Computed values

Crystal  Symmetry  System  Functional  Result  measured
N2O2Si2Sr  P21, No. 4  -  PBE  magnetization M 0.00 μB per atom  -
Li8O25Tc6  P1, No. 1  -  r2SCAN  calculated direct band gap 1.72 eV  -
CsFeNbSe4  I-4, No. 82  double counting: following, kelvin: 600  PBEsol+DMFT at 600 K  relative spectral weight of the magnetic ions at the poorer edge of that gap 33 %  -
AgScSe2  P212121, No. 19  start: r²SCAN  GW (G₀W₀@r²SCAN)  calculated electronic band gap 1.85 eV  -
τ-B6Co23  -  -  r2SCAN  formation energy from the elements -0.09 eV per atom  -
BaMnIrO6  Ima2  -  r²SCAN+U  atomic volume 13.5 Å3/atom  -
Cs2S3Sn  C2/m, No. 12  -  r2SCAN  calculated electronic band gap 2.85 eV  -
CeTh  P4/nmm, No. 129  -  r2SCAN  compression modulus 19 GPa  -
LiLa2RuO6  R-3  -  r2SCAN  atomic volume 12.1 Å3/atom  LiLa2RuO6 (P21/c): volume = 12.20 Å³/atom (diffraction)
RbFeF4 (rubidium iron tetrafluoride)  R3m, No. 160  -  r2SCAN  atomic volume 15.1 Å3/atom  RbFeF4 (Pbcm): volume = 15.10 Å³/atom (diffraction)
BiScSe3  C2/m, No. 12  -  r²SCAN+rVV10  magnetization M 0.00 μB per atom  -
F6NiZr  R-3, No. 148  -  r²SCAN+rVV10  atomic volume 13.1 Å3/atom  -
NiH (nickel monohydride)  Pm-3m, No. 221  -  r2SCAN  formation energy from the elements 0.04 eV per atom  NiH (Fm-3m): formation enthalpy = -4.4 kJ/mol
As2Cs2Pt  Pnma, No. 62  -  r2SCAN  ρ 5.64 g cm⁻³; energy relative to competing phases -29 meV/atom; E_coh 3.21 eV per atom  -
Sr2OsSbO6  P21/c  -  r2SCAN  formation energy from the elements -2.02 eV per atom  -
SnNb3S6  P-3m1  -  r2SCAN  magnetization M 0.00 μB per atom  -
Ba3Cr3N8  Cmm2, No. 35  -  r2SCAN  ρ 4.81 g cm⁻³; energy relative to competing phases 201 meV/atom; E_coh 4.59 eV per atom  -
Co10LaY  P6/mmm, No. 191  -  r2SCAN  atomic volume 14.3 Å3/atom  -
Gd2N3Zr2  C2/m, No. 12  -  r2SCAN  magnetization M 0.00 μB per atom  -
Br6Na2Te  P-31m, No. 162  -  HSEsol  calculated direct band gap 3.01 eV; ρ 3.92 g cm⁻³; energy relative to competing phases 64 meV/atom  -
K3NaZrO4  P-43m  -  HSE06  atomic volume 19.1 Å3/atom  -
Ba3CdGa2Si3  P-62m  -  r2SCAN  atomic volume 27.9 Å3/atom  -
RhSc2Sn6  Cmmm, No. 65  -  r2SCAN  formation energy from the elements -0.43 eV per atom  -
FeKNaO3  C2/c, No. 15  -  r²SCAN+U  formation energy from the elements -1.65 eV per atom  -